Computed values

1. Rh3P3I5Cl [P31m, #157]: MACE-MPA-0+D3(BJ) (machine-learned potential) volume 25.1 Å3/atom
2. TaRe3S4Se4 [P3m1, #156]: r2SCAN+D3(BJ) (remark: doubtful) volume 19.6 Å3/atom
3. wolframite-type GaTaO4 [P2/c]: MACE-MPA-0+D3(BJ) (machine-learned potential) volume 10.8 Å3/atom
4. wurtzite magnesium telluride: PBEsol volume 33.4 Å3/atom; vs experiment: volume 33.00 Å³/atom (diffraction)
5. MgS2 [Pa-3, #205], biaxially strained by -1% in the (001) plane: PBEsol volume 18.3 Å3/atom
6. MgLa2TiO6 [C2/m, #12], uniaxially strained by +1.2% along [001]: CHGNet 0.3.0+D3(BJ) (machine-learned potential) volume 12.2 Å3/atom; vs experiment: unstrained MgLa2TiO6 (P21/c): volume 12.10 Å³/atom (diffraction)
7. Ba2CaSeO6 [Fm-3m, #225]: r2SCAN volume 13.8 Å3/atom
8. Mo2VRh [P4/mmm, #123]: rVV10 volume 15.1 Å3/atom
9. Pd2Ag2Zn [I4/mmm, #139]: HSE06 volume 15.7 Å3/atom
10. MgAl2TiO6 [R3], -3.6% uniaxial strain along [0001]: PBEsol volume 9.1 Å3/atom
11. BaCu2GeSe4 [I222, #23]: HSE06 volume 26.3 Å3/atom
12. strontium metasilicate (SrSiO3) [Pm-3m, #221], at a pressure of 10 GPa: r2SCAN+D4 volume 9.3 Å3/atom; vs experiment: SrSiO3 (C2/c) at ambient pressure: volume 14.87 Å³/atom (293 K, diffraction)
13. wurtzite zinc telluride [P6_3mc, #186], uniaxially strained by +3% along [0001]: r2SCAN+D3(BJ) volume 28.2 Å3/atom; vs experiment: unstrained ZnTe (P63mc): volume 27.59 Å³/atom (diffraction)
14. ZrSnO4 [C2/m, #12]: rigid-ion Morse (force field) volume 14.5 Å3/atom
15. ZnCd4Se5 [R3m]: r2SCAN+D4 volume 27.3 Å3/atom
16. La2PdZnAs2O2 [P-4m2], +1.6% biaxial strain in the (110) plane: HSE06 volume 19.2 Å3/atom
17. CsIrS2 [P6_3/mmc, #194]: PBEsol volume 21.5 Å3/atom
18. rutile tin dioxide, uniaxially strained by -3% along [110]: mBEEF volume 11.9 Å3/atom; vs experiment: unstrained SnO2 (P42/mnm): volume 11.91 Å³/atom (diffraction)
19. Y6Zn3AlGa2 [Immm, #71], uniaxially strained by +2.4% along [001]: r2SCAN volume 23.1 Å3/atom
20. Al4PAs2Sb [R3m, #160]: LDA volume 23.4 Å3/atom
21. Sc3Au2Sn3 [P-62m, #189]: PET-OMat-S (machine-learned potential) volume 21.7 Å3/atom
22. SiSn [P-6m2, #187]: PBEsol volume 26.9 Å3/atom
23. Rb2SiP2 [Ibam, #72]: r2SCAN+D3(BJ) volume 29.0 Å3/atom
24. CaCu2O3 [Cmmm, #65]: HSE06 volume 12.0 Å3/atom
25. TaMoAuPt [Pmmm, #47]: rev-vdW-DF2 volume 16.2 Å3/atom
26. Hg2STe [I-42d, #122]: PET-MAD-S 1.6 (machine-learned potential) volume 30.5 Å3/atom
27. K2NiF4-type dicalcium silicate [I4/mmm, #139]: PBEsol volume 10.5 Å3/atom; vs experiment: Ca2SiO4 (P21/c): volume 12.37 Å³/atom (diffraction)
28. ZrVCr4 [F-43m]: HSE03 volume 13.4 Å3/atom
29. Ba3Zn2Sb4 [C2/m, #12]: MACE-MPA-0 (machine-learned potential) volume 34.3 Å3/atom
30. Li2CdSiSe2STe [Cm]: PBEsol volume 23.8 Å3/atom
31. MgZn5S2Se4 [Cm, #8], uniaxially strained by -1.5% along [001]: MACE-MPA-0 (machine-learned potential) volume 22.9 Å3/atom
32. Ca4PI5 [C2/m, #12]: PET-OMat-S (machine-learned potential) volume 36.8 Å3/atom